Q: What does DFT (LDA) give for MnPt₃Ga₂ (space group P3̄m1) (remark: not the ground state)?
A: The magnetic moment is 0.6 μB/atom.

Q: What does DFT (LDA) give for Bi₄S₄Br₂ICl (space group Fmm2)?
A: The volume is 30 Å³/atom.

Task: estimate the DFT-HSE06 result for ScZn₂Si (space group P4/mmm).
Answer: density of states within about 0.2 eV of the Fermi level 0.212 states/eV per atom and mean Fermi velocity 10.36 10⁵ m/s

Task: estimate the B1WC result for Cs₂HgPo₂ (space group C2/m) (+1.5% uniaxial strain along [001]).
Answer: computed band gap 1.5 eV

Task: estimate the DFT-PBEsol result for Ca₂Mg₃CdSb₄ (space group Cm) (remark: doubtful).
Answer: electron effective mass 0.28 m_e

Q: What does DFT-PBEsol give for Al₆MoWCo₄ (space group I4/mmm) (remark: without LO-TO splitting)?
A: The highest zone-center phonon is 397 cm-1.

Q: What does DFT-r2SCAN give for Hf₃TiC₂N₂ (space group Pmm2)?
A: The volume is 12 Å³/atom.

Q: What does vdW-DF-C09 give for Bi2OS2 (space group P4/nmm) (+3% biaxial strain in the (001) plane) (remark: without LO-TO splitting)?
A: The highest zone-center phonon is 438 cm-1.

Task: estimate the DFT-PBEsol result for SrAgIn (space group Imm2).
Answer: volume 26 Å³/atom

Task: estimate the GFN1-xTB (tight binding) result for B₇N₄As₃ (space group I4̄m2).
Answer: volume 9 Å³/atom

Q: What does DFT-PBEsol give for NaBrCl2 (space group R-3m) (remark: doubtful: the cell is unstable against strain in DFT)?
A: The elastic constant C11 is 11.12 GPa, the elastic constant C12 is 26.89 GPa, the elastic constant C13 is 11.55 GPa, the elastic constant C33 is 16.69 GPa and the elastic constant C44 is 9.48 GPa.

Task: estimate the DFT-HSE06 result for LaAu₂Sn₂ (space group I4/mmm).
Answer: lowest optical phonon at the zone centre (negative if imaginary) -36.80 cm⁻¹

Q: What does SCAN give for Zn2YSi2 (space group P4/mmm)?
A: The density of states within about 0.4 eV of the Fermi level is 0.299 states/eV per atom.

Q: What does evGW0@PBEsol give for MgO₂ (space group Pa3̄) (-1% biaxial strain in the (001) plane)?
A: The computed band gap is 8.0 eV.
Experiment gives MgO2 (Pa-3) an optical gap of 4.41 eV (nanostructure, UV-Vis absorption).

Task: estimate the vdW-DF2 result for RbRhSe2 (space group R3m).
Answer: formation energy -0.8 eV/atom

Task: estimate the DFT-PBEsol result for Zn2CdAl2Se6 (space group P1).
Answer: static dielectric constant 10